Crystal, Space group, Case, Functional, Result, experimental value
VSe (vanadium selenide), P-6m2, -, BEEF-vdW, D(E) averaged from about 0.2 eV below to about 0.2 eV above E_F 0.953 states/eV per atom; Fermi velocity averaged over the Fermi surface 2.805 10⁵ m/s, -
AgCu5, P-62m, -, BEEF-vdW, D(E) averaged from about 0.2 eV below to about 0.2 eV above E_F 0.311 states/eV per atom, -
YCu3Ge (yttrium copper germanide), P4mm, keeping the YPt3Ge lattice, r2SCAN+SOC, D(E) averaged from about 0.2 eV below to about 0.2 eV above E_F 0.563 states/eV per atom, -
VNbWC3 (vanadium niobium tungsten carbide), I4mm, +0.5% [100] uniaxial strain, vdW-DF-C09, D(E) averaged from about 0.2 eV below to about 0.2 eV above E_F 0.472 states/eV per atom, -
MnCoTe (manganese cobalt telluride), F-43m, -, hybrid DFT (HSE06), D(E) averaged from about 0.2 eV below to about 0.2 eV above E_F 0.361 states/eV per atom; spin polarisation near the Fermi level 95.81 %; highest spin magnetic moment among all atomic sites 4.282 Bohr magnetons, -
Pd, Fm-3m, -1.6% isotropic strain within the (110) plane, mBEEF, "D(E) averaged from about 0.2 eV below to about 0.2 eV above E_F 1.942 states/eV per atom; Fermi velocity averaged over the Fermi surface 3.179 10⁵ m/s; Drude ħω_p (rms average over x, y and z) 7.657 eV; direction-averaged resistivity scaling figure of merit (ρ_0λ) 4.284 10⁻¹⁶ Ω m²; energy relative to the unstrained structure 3.759 meV atom⁻¹; direction-averaged in-plane stress σ_ip (positive for tension) -2.918 GPa", unstrained Pd (Fm-3m): plasma energy = 5.46 eV (Drude fit by eye to infrared optical constants)
Ca2BiSb2 (calcium bismuth antimonide), Immm, -, DFT (r2SCAN), D(E) averaged from about 0.2 eV below to about 0.2 eV above E_F 0.394 states/eV per atom; Voigt–Reuss–Hill shear modulus 19.34 GPa; modulus of elasticity (Hill average) 50.75 GPa; Voigt-Reuss-Hill Poisson ratio ν_VRH 0.312; polycrystalline P-wave velocity 3.493 km s⁻¹; polycrystalline shear wave velocity 1.825 km s⁻¹, -
Ta3Pd2 intermetallic, I4/mmm, -2% isotropic strain within the (001) plane, DFT (r2SCAN), D(E) averaged from about 0.2 eV below to about 0.2 eV above E_F 0.627 states/eV per atom; direction-averaged in-plane stress σ_ip (positive for tension) -5.016 GPa, -
HfPt2, Cmcm, on the lattice of TaPt2, r2SCAN+SOC, D(E) averaged from about 0.2 eV below to about 0.2 eV above E_F 0.639 states/eV per atom, -
LaYGa2Si2 (lanthanum yttrium gallium silicide), P-3m1, -, HSEsol, D(E) averaged from about 0.2 eV below to about 0.2 eV above E_F 0.143 states/eV per atom, -
Mo2Ni, I4/mcm, -, BEEF-vdW, D(E) averaged from about 0.2 eV below to about 0.2 eV above E_F 1.105 states/eV per atom; Voigt–Reuss–Hill shear modulus 88.98 GPa; modulus of elasticity (Hill average) 237.1 GPa; single-crystal elastic constant C11 345.3 GPa; single-crystal elastic constant C12 206.8 GPa; single-crystal elastic constant C13 165.5 GPa, -
HfNiSi, P4/nmm, -, DFT (r2SCAN), D(E) averaged from about 0.2 eV below to about 0.2 eV above E_F 0.479 states/eV per atom, -
LaZrC (lanthanum zirconium carbide), Pmmn, -, optB88-vdW, D(E) averaged from about 0.2 eV below to about 0.2 eV above E_F 0.880 states/eV per atom, -
LaScZn2, P4/mmm, -, DFT (PBEsol), D(E) averaged from about 0.2 eV below to about 0.2 eV above E_F 1.007 states/eV per atom; Fermi velocity averaged over the Fermi surface 2.803 10⁵ m/s; Voigt–Reuss–Hill shear modulus 28.47 GPa; modulus of elasticity (Hill average) 74.49 GPa; single-crystal elastic constant C11 77.54 GPa; single-crystal elastic constant C12 55.85 GPa, -
W3Ta intermetallic, Pm-3n, -, HSEsol, D(E) averaged from about 0.2 eV below to about 0.2 eV above E_F 0.547 states/eV per atom, -
VWSi2C4, P3m1, -, DFT (PBEsol), D(E) averaged from about 0.2 eV below to about 0.2 eV above E_F 0.324 states/eV per atom; Voigt–Reuss–Hill shear modulus 98.72 GPa; modulus of elasticity (Hill average) 259.1 GPa; single-crystal elastic constant C11 390.6 GPa; single-crystal elastic constant C12 136.8 GPa; single-crystal elastic constant C13 145.3 GPa, -